Computed values

r²SCAN run on ordered In₀.₆₂₅Al₀.₃₇₅P in Cm (remark: without LO-TO splitting) finished: highest Γ-point phonon frequency = 434 cm⁻¹
HSE12 run on Ba₂LaBiO₆ in C2/m, -1.5% uniaxial strain along [010] finished: calculated band-gap energy = 4.2 eV; vs experimental value: unstrained Ba2LaBiO6 (C2/m): band gap 1.6 eV (optical absorption)
HSE12 run on GaAl₅N₅P in P3m1, +3% biaxial strain in the (0001) plane, other dimensions held finished: calculated band-gap energy = 0.0 eV
PBEsol run on Mn2FeNi in Pmm2, at 2 GPa (remark: without LO-TO splitting) finished: highest Γ-point phonon frequency = 340 cm⁻¹
r²SCAN run on Nb₃V₂Zn in Cmmm finished: density of electronic states g(E) within roughly 0.4 eV on either side of the Fermi level = 1.162 states/eV per atom, highest zone-center phonon frequency of the computed cell = 261.9 cm⁻¹, mixing enthalpy with respect to Cmmm V₅Zn and Cmmm Nb₅Zn = 35.17 meV atom⁻¹
MACE-MPA-0 (machine-learned potential) run on Zn₃Al₅ in R-3m finished: atomic volume = 16 Å³ per atom
DSH run on Sr₂HgO₃ in R-3m, on the lattice of Ba2HgO3 finished: calculated band-gap energy = 4.5 eV
PBEsol run on Sc3In2N5 in R-3m finished: second-order elastic constant C13 = 101.8 GPa, second-order elastic constant C33 = 374.1 GPa, second-order elastic constant C44 = 95.00 GPa, Poisson's ratio (Hill) = 0.252, polycrystalline longitudinal sound velocity = 7.621 km s⁻¹, transverse sound velocity vt of the polycrystalline aggregate = 4.389 km s⁻¹
r2SCAN+D3(BJ)-ATM run on ordered ZrSi₀.₅Ge₀.₅O₄ in I-4m2 finished: E_form = -3.1 eV per atom
PBEsol run on V₄AlZn₅ in P1 finished: elastic Debye temperature θD = 388.1 K
vdW-DF3-opt1 run on SnGeBi₂S₅ in R3m finished: atomic volume = 24 Å³ per atom
PBEsol run on AuSnAs in R3m finished: minimum optical phonon frequency ω_min at the Γ point (imaginary modes negative) = 53.63 cm⁻¹
rVV10 run on Gd2In2Se5S in Cm (remark: without LO-TO splitting) finished: highest Γ-point phonon frequency = 257 cm⁻¹
PBEsol run on PtGe in Imm2 finished: density of electronic states g(E) within roughly 0.4 eV on either side of the Fermi level = 0.442 states/eV per atom, highest zone-center phonon frequency of the computed cell = 274.4 cm⁻¹
vdW-DF3-opt2 run on CdAsP in I212121 finished: atomic volume = 24 Å³ per atom
optB86b-vdW run on Mg2MoPt3 in P4/mmm finished: density of electronic states g(E) within roughly 0.2 eV on either side of the Fermi level = 0.443 states/eV per atom
PBEsol+SOC run on MnCo₃Ga₄ in P4/mmm, +1% uniaxial strain along [001] finished: magnetic moment = 0.2 Bohr magnetons per atom
HSE12 run on ordered Hf₀.₅Zr₀.₅VGe in P4mm finished: density of electronic states g(E) within roughly 0.4 eV on either side of the Fermi level = 0.297 states/eV per atom, mixing enthalpy with respect to P4/nmm HfVGe and P4/nmm ZrVGe = -0.006 meV atom⁻¹
revTPSS run on W₃VC₄ in Cmm2 finished: E_form = -0.3 eV per atom
MS-B86bl run on TaMn₂ in I4/mmm finished: atomic volume = 13 Å³ per atom; vs experimental value: TaMn2 (P63/mmc): volume 13.26 Å³/atom (diffraction)
PBEsol run on Mn₂NiMoO₆ in R3 finished: atomic volume = 10 Å³ per atom
r2SCAN+SOC run on TlHfS2Cl in P21/m finished: E_form = -1.5 eV per atom
PBEsol run on BaPbW₂O₈ in I-4m2 finished: atomic volume = 18 Å³ per atom
PET-OMat-S (machine-learned potential) run on In5N4P in R3m, -2.25% uniaxial strain along [0001] finished: E(ε) − E(0) = 4.702 meV atom⁻¹, σ_uniaxial (tensile > 0) = -3.668 GPa
r2SCAN+SOC run on LaTi₂GaC in P4/mmm finished: magnetic moment = 0.3 Bohr magnetons per atom
r²SCAN run on BaAgAu2Ga in I-4m2 finished: calculated band-gap energy = 0.0 eV
r²SCAN run on Ni6SbAs in Cmmm finished: density of electronic states g(E) within roughly 0.2 eV on either side of the Fermi level = 0.805 states/eV per atom
PET-OMAD-S (machine-learned potential) run on Be₂Si₂Bi₃Sb in C2 finished: G_Hill = 28.95 GPa, Young's modulus (Voigt–Reuss–Hill average) = 73.12 GPa, highest zone-center phonon frequency of the computed cell = 481.6 cm⁻¹, mixing enthalpy with respect to I-42d BeSiSb₂ and I-42d BeSiBi₂ = 1.984 meV atom⁻¹, Poisson's ratio (Hill) = 0.263, polycrystalline longitudinal sound velocity = 3.703 km s⁻¹
r²SCAN run on Y₆Ge₃SeS₂ in C2/m finished: ρ = 5.128 g/cm³, average nearest-neighbor distance ⟨dNN⟩ = 2.859 Å, cell length a = 7.073 Å, cell parameter along the b axis = 12.25 Å, c-axis lattice parameter = 7.090 Å, ∠(a, c) of the conventional cell = 109.4 deg
HISS run on Na₂Ga₂OSe₃ in C2 finished: minimum optical phonon frequency ω_min at the Γ point (imaginary modes negative) = 65.90 cm⁻¹
optB86b-vdW run on fluorite-type PtSn₂ in Fm-3m, +2% biaxial strain in the (111) plane (remark: without LO-TO splitting) finished: highest Γ-point phonon frequency = 139 cm⁻¹
LDA run on Au₃Li in P4/mmm, on the lattice of Au3Zn (remark: doubtful) finished: avg. Fermi velocity vF = 8.915 10⁵ m/s